Task: estimate the PBE+D3(BJ) result for LuGaO₃ (space group R3c, no. 161) (remark: doubtful).
Answer: harmonic average of the effective mass of holes over crystal directions 5.520 mₑ

Task: estimate the DFT (PBEsol) result for the PtNiGe₂(1 0 0) surface (space group Pmn2₁, no. 31) (5.3-Å-thick slab).
Answer: D(E) averaged from about 0.4 eV below to about 0.4 eV above EF 0.504 states/eV per atom

Task: estimate the DFT (PBEsol) result for BaSrZrTiO₆ (space group Pmm2, no. 25) (remark: doubtful: the cell and its end members may not have kept one structure).
Answer: ΔE_mix vs. P4mm Ba₂ZrTiO₆ and P4mm Sr₂ZrTiO₆ 3.629 meV atom⁻¹

Task: estimate the DFT (LDA) result for the (0001) surface of corundum-type Ti2O3 (space group R-3c) (9.3 Å film).
Answer: workfunction 3.4 eV
When Ti2O3 (R-3c) is measured, the work function is 3.9 eV (single crystal, (10-12) face, UHV cleaved).

Q: What does DFT (PBEsol) give for an aluminum-on-boron substitution in AlB2-type HfB₂ (+1.6% biaxial strain in the (0001) plane, 1/16 doping)?
A: The energy of substitution is 3.7 eV.

Task: estimate the PW91 result for a neutral Sb vacancy (next to 3 Al and 1 Ga) in GaAl2Sb3 (space group P3m1) (24-atom cell, from the pure elements) (remark: doubtful: it includes the strain energy of another functional's geometry).
Answer: formation enthalpy 3.2 eV

Q: What does PBE0@PBE give for the GaN(101̄0) surface (11.0-Å-thick slab)?
A: The electron affinity (EA) is 3.4 eV.
In experiments on it, the electron affinity is 4.06 eV ((10-10) face, scanning tunnelling spectroscopy in vacuum).

Task: estimate the DFT (PBE) result for Cs₂LiSbBr₆ (space group Amm2, no. 38).
Answer: volume 38 Å^3/atom